DFT results

Ti3C2N (P-3m1), +2.4% uniaxial strain along [1-100] / mBEEF / density of states N(E) averaged over approximately E_F ± 0.2 eV: 0.223 states/eV per atom
Hg5MgS2Te4 (P3m1, No. 156), at 6 GPa / MS-B86bl / calculated bandgap energy: 0.00 eV
InSrBa2C (P4/mmm, No. 123) / r²SCAN / formation enthalpy: 0.12 eV atom⁻¹
CuPd3 (Pm-3m, No. 221) / r²SCAN (remark: doubtful) / mean Fermi speed: 3.343 10⁵ m/s
Al6NP4As (P3m1) / PET-OMAD-S (machine-learned potential) / K_0: 87 GPa
TiZrSr2O6 (C2/m, No. 12), +1.6% biaxial strain in the (001) plane, other dimensions held / PBE0 / calculated smallest valence-to-conduction band gap at the same k-point: 4.844 eV
HfSeTe (P3m1), at 1.5 GPa / r2SCAN+D3(BJ)-ATM+SOC / calculated bandgap energy: 0.00 eV
K (Im-3m, No. 229), -1% biaxial strain in the (001) plane / r²SCAN / cell volume per atom: 76.0 Å³/atom; vs observed: unstrained K (Im-3m): volume = 75.62 Å³/atom (diffraction)
AlScN2 (R-3m, No. 166) / PET-OMAD-S (machine-learned potential) / arithmetic mean of the Voigt and Reuss shear moduli: 161.7 GPa / E_VRH: 390.5 GPa / elastic stiffness constant C11: 456.6 GPa / elastic stiffness constant C12: 117.9 GPa / elastic stiffness constant C13: 86.84 GPa / elastic stiffness constant C33: 508.4 GPa
FeTi4 (I4/m, No. 87), at 3 GPa / r²SCAN / volume change: -2.112 %
Ga2InSc2N5 (C2/m, No. 12) / GGA-PBEsol / formation enthalpy: -0.80 eV atom⁻¹
In5P4Sb (I-4) / GGA-PBEsol / directional harmonic mean hole mass ⟨1/m_h*⟩⁻¹: 0.072 m_e / arithmetic mean of the Voigt and Reuss shear moduli: 29.42 GPa / E_VRH: 75.99 GPa / elastic stiffness constant C11: 93.43 GPa / elastic stiffness constant C12: 40.55 GPa